Simulation summary

MoNi3Si5 [P3m1] by r2SCAN+rVV10 => V/N 13.3 Å³ per atom
HfMoSi [P-62m] by PET-OMat-S (machine-learned potential) => V/N 16.6 Å³ per atom
RuNi3SiGe [P-6m2] by r²SCAN => V/N 11.9 Å³ per atom
NbTi3Se6Te2 [P3m1] by r2SCAN+D3(BJ) => V/N 23.5 Å³ per atom
Nb4Ru4CN3 [Pmm2] by PET-MAD-S 1.6 (machine-learned potential) => V/N 12.0 Å³ per atom
MnFe3Pb4 [R3] by PBEsol => V/N 18.8 Å³ per atom
La2Pt5Si2 [P4/mmm] by r²SCAN => V/N 18.7 Å³ per atom
Al6Co8InSi [Fmmm] by PBEsol => V/N 11.6 Å³ per atom
AuPd3Ta4 [Pm], +1% equibiaxial strain in (100) by PBEsol => V/N 16.6 Å³ per atom
CdHgMg2Te4 [P3m1] by r²SCAN => V/N 34.6 Å³ per atom
MgO3Sn2 [C2/m], -1% equibiaxial strain in (001) by HSE06+D3 => V/N 16.4 Å³ per atom
AsS [P63/mmc] by r2SCAN+D3(BJ) => V/N 18.3 Å³ per atom [lab value: AsS (P21/c): volume 25.09 Å³/atom (293 K, diffraction)]
C4H5BrClN3 [P-1], at 1 GPa by r2SCAN+rVV10 => V/N 11.0 Å³ per atom [lab value: C4H5BrClN3 (P-1) at ambient pressure: volume 11.97 Å³/atom (158 K, diffraction)]
Kr [Fm-3m], under an applied pressure of 3 GPa by rVV10 => V/N 33.1 Å³ per atom
HgS [P63/mmc] by PBEsol => V/N 25.0 Å³ per atom [lab value: HgS (F-43m): volume 25.05 Å³/atom (diffraction)]
CoMn14V [P4/mmm] by MACE-MPA-0 (machine-learned potential) => V/N 11.4 Å³ per atom